First-principles data

Within PBEsol, tetragonal ordered YHfGe<sub>0.5</sub>Si<sub>0.5</sub> (P4mm) is found to have a resistivity ρ at 300 K of 57.4 micro-ohm cm. rhombohedral indium metal (R-3m) was studied in PBEsol (remark: doubtful), where its resistivity ρ at 300 K equals 12.0 micro-ohm cm. Experiment gives In (I4/mmm) a resistivity of 8.75 μΩ cm (293 K). Within r²SCAN, tetragonal ZrZn<sub>2</sub>Si (P4/mmm) is found to have a resistivity ρ at 300 K of 10.0 micro-ohm cm. Within PBEsol, ZrVSn (P4/nmm) (on the lattice of ZrTiSn) is found to have a resistivity ρ at 300 K of 67.1 micro-ohm cm. Within r²SCAN, tetragonal BaAg<sub>2</sub>InSn (I-4m2) is found to have a resistivity ρ at 300 K of 25.8 micro-ohm cm. Within PBEsol, cubic Sr<sub>2</sub>Au (Fm-3m) is found to have a resistivity ρ at 300 K of 54.5 micro-ohm cm. Zr2VCN (C2) was studied in r²SCAN, where its resistivity ρ at 300 K equals 82.6 micro-ohm cm. tetragonal Ni<sub>5</sub>GeSi (P4/mmm) was studied in r²SCAN, where its resistivity ρ at 300 K equals 15.5 micro-ohm cm. cubic ZrWNb<sub>2</sub> (Fm-3m) was studied in PBEsol, where its resistivity ρ at 300 K equals 21.8 micro-ohm cm. Within PBEsol, orthorhombic HfNiSi<sub>2</sub> (Pmn2<sub>1</sub>) is found to have a resistivity ρ at 300 K of 40.0 micro-ohm cm. tetragonal MgY<sub>2</sub>Rh (P4/mmm) was studied in PBEsol, where its resistivity ρ at 300 K equals 30.6 micro-ohm cm. tetragonal BaSr<sub>2</sub>Zn (P4mm) was studied in r²SCAN, where its resistivity ρ at 300 K equals 46.2 micro-ohm cm. tetragonal Pd<sub>5</sub>SnGe (P4/mmm) was studied in PBEsol, where its resistivity ρ at 300 K equals 11.7 micro-ohm cm. Within PBEsol, rhombohedral WPt<sub>5</sub> (R32) is found to have a resistivity ρ at 300 K of 41.2 micro-ohm cm. trigonal Ti<sub>3</sub>Nb<sub>3</sub>Al<sub>2</sub>C<sub>4</sub> (P3m1) was studied in PBEsol, where its resistivity ρ at 300 K equals 37.0 micro-ohm cm. Within PBEsol, rhombohedral SrNiCuSi (R3m) is found to have a resistivity ρ at 300 K of 12.5 micro-ohm cm. Within r²SCAN, TiW3N4 (P-6m2) is found to have a resistivity ρ at 300 K of 41.9 micro-ohm cm. CaLaAuCu (P3m1) was studied in r²SCAN, where its resistivity ρ at 300 K equals 59.6 micro-ohm cm. tetragonal ordered Ta<sub>0.5</sub>Nb<sub>0.5</sub>Ru<sub>3</sub> (P4/mmm) was studied in PBEsol, where its resistivity ρ at 300 K equals 13.0 micro-ohm cm. GaAlNAs (R3m) (+1.2% shear strain between [0001] and [11-20]) was studied in r²SCAN (remark: doubtful), where its resistivity ρ at 300 K equals 72.3 micro-ohm cm. Within PBEsol, beta-LiAl (Fd-3m) (+2.25% biaxial strain in the (110) plane) (remark: doubtful: two programs disagree under PBEsol) is found to have a resistivity ρ at 300 K of 33.6 micro-ohm cm. Experimentally, unstrained LiAl (Fd-3m) has a resistivity of 27 μΩ cm (295 K). orthorhombic PtAl<sub>3</sub> (Cmcm) was studied in PBEsol, where its resistivity ρ at 300 K equals 10.8 micro-ohm cm. Within PBEsol, cubic MgZrIrRh (F-43m) (lattice fixed to that of MgTiIrRh) is found to have a resistivity ρ at 300 K of 7.2 micro-ohm cm. tetragonal Nb<sub>2</sub>Si (I4/mcm) (lattice fixed to that of Mo<sub>2</sub>Si) was studied in PBEsol, where its resistivity ρ at 300 K equals 29.4 micro-ohm cm.